{"formula": "BaScLiSSe2", "sg": "Cmcm", "xc": "HISS", "average volume per atom [Å³/atom]": 23.3}
{"formula": "In2Ga4P3Sb3", "sg": "P3m1", "xc": "r2SCAN", "average volume per atom [Å³/atom]": 26.4}
{"formula": "Cd3SSe2", "sg": "Cmc21", "xc": "PBEsol", "remark": "doubtful", "average volume per atom [Å³/atom]": 26.9}
{"formula": "antiperovskite Ti3InC", "xc": "PBEsol", "average volume per atom [Å³/atom]": 14.8}
{"formula": "Mg3Te2S", "sg": "Cc", "case": "biaxial ε∥ = +0.75%, (001) plane", "xc": "PBEsol", "average volume per atom [Å³/atom]": 29.5}
{"formula": "Sr2NiCuAs2", "sg": "P-6m2", "xc": "HISS", "average volume per atom [Å³/atom]": 21.9}
{"formula": "K2AgSbO4", "sg": "I-4", "case": "biaxial ε∥ = +1%, (001) plane", "xc": "r2SCAN+SOC", "average volume per atom [Å³/atom]": 18.3}
{"formula": "Ca2Mg3Pd2", "sg": "C2/m", "case": "biaxial ε∥ = -1%, (001) plane", "xc": "HSE06", "average volume per atom [Å³/atom]": 22.9}
{"formula": "Rb2CaThTe4", "sg": "P2/m", "xc": "r2SCAN+rVV10", "average volume per atom [Å³/atom]": 38.8}
{"formula": "Y3InN", "sg": "Pm-3m", "xc": "LDA", "average volume per atom [Å³/atom]": 20.9}
{"formula": "MnCo2Ga3", "sg": "P4/mmm", "case": "biaxial ε∥ = -3.6%, (110) plane", "xc": "r2SCAN", "average volume per atom [Å³/atom]": 11.8}
{"formula": "omega-phase titanium", "case": "under uniaxial strain of +1.2% in the [1-100] direction", "xc": "PET-MAD-S 1.6 (machine-learned potential)", "average volume per atom [Å³/atom]": 17.2, "measured": "unstrained Ti (P63/mmc): volume 17.66 Å³/atom (diffraction)"}
{"formula": "HfZrMoGa", "sg": "P4mm", "xc": "HSE06", "average volume per atom [Å³/atom]": 18.6}
{"formula": "ordered In0.5Ga0.5P0.5Sb0.5", "sg": "Cc", "xc": "r2SCAN", "average volume per atom [Å³/atom]": 26.9}
{"formula": "ordered K0.5Li0.5BeP", "sg": "C2/m", "xc": "r2SCAN", "average volume per atom [Å³/atom]": 17.2}
{"formula": "CsLiNiF6", "sg": "P312", "xc": "PBEsol", "average volume per atom [Å³/atom]": 16.2}
{"formula": "VRu3", "sg": "P63/mmc", "xc": "SevenNet-l3i5 (machine-learned potential)", "average volume per atom [Å³/atom]": 13.8}
{"formula": "ordered In0.8Ga0.2P0.4Sb0.6", "sg": "R3m", "case": "biaxial ε∥ = +1%, (0001) plane", "xc": "LDA", "average volume per atom [Å³/atom]": 29.3}
{"formula": "calcium oxide", "case": "4 GPa", "xc": "AFQMC", "average volume per atom [Å³/atom]": 13.5, "measured": "CaO (Fm-3m) at ambient pressure: volume 13.95 Å³/atom (298 K, diffraction)"}
{"formula": "DyCoSi", "sg": "P4/nmm", "xc": "PBEsol", "average volume per atom [Å³/atom]": 16.7, "measured": "DyCoSi (Pnma): volume 16.86 Å³/atom (diffraction)"}
{"formula": "Ti4ZrN4", "sg": "I4/m", "case": "biaxial ε∥ = -3%, (001) plane", "xc": "r2SCAN", "average volume per atom [Å³/atom]": 10.7}
{"formula": "BeLiVO4", "sg": "I-4", "case": "biaxial ε∥ = +2.25%, (100) plane", "xc": "r2SCAN", "average volume per atom [Å³/atom]": 11.3}
{"formula": "TaRu3", "sg": "Pm-3m", "xc": "HSE06", "average volume per atom [Å³/atom]": 14.3}
{"formula": "L12 Ni3Ge", "case": "under uniaxial strain of -0.8% in the [111] direction", "xc": "PET-OMat-S (machine-learned potential)", "average volume per atom [Å³/atom]": 11.3}
{"formula": "Ti3Ag", "sg": "Pm-3n", "case": "biaxial ε∥ = -3%, (001) plane", "xc": "HISS", "average volume per atom [Å³/atom]": 16.1, "measured": "unstrained Ti3Ag (P4/mmm): volume 17.31 Å³/atom (diffraction)"}
{"formula": "KNaBa2Br6", "sg": "R3", "xc": "r2SCAN", "average volume per atom [Å³/atom]": 39.5}
{"formula": "SnSTe", "sg": "I212121", "case": "under uniaxial strain of -3% in the [100] direction", "xc": "SG4", "average volume per atom [Å³/atom]": 32.2}
{"formula": "Ac4N2TeSeI2", "sg": "Cm", "xc": "PBEsol", "average volume per atom [Å³/atom]": 32.0}
{"formula": "ordered Rb0.5K1.5S", "sg": "P-4m2", "xc": "PET-OMAD-S (machine-learned potential)", "average volume per atom [Å³/atom]": 34.1}
{"formula": "theta-TaN", "sg": "P-6m2", "case": "-1.5% biaxial strain in the (10-10) plane", "xc": "HSE06", "average volume per atom [Å³/atom]": 10.4, "measured": "unstrained TaN (P-6m2): volume 10.78 Å³/atom (diffraction)"}
{"formula": "CsRbSc2O4", "sg": "P-6m2", "xc": "MACE-MPA-0 (machine-learned potential)", "average volume per atom [Å³/atom]": 15.9}
{"formula": "S", "sg": "Cmme", "xc": "rVV10", "remark": "doubtful: it relaxed to a cell whose proportions differ from the given one's by over 8%", "average volume per atom [Å³/atom]": 24.5, "measured": "S (Fddd): volume 25.76 Å³/atom (298 K, diffraction)"}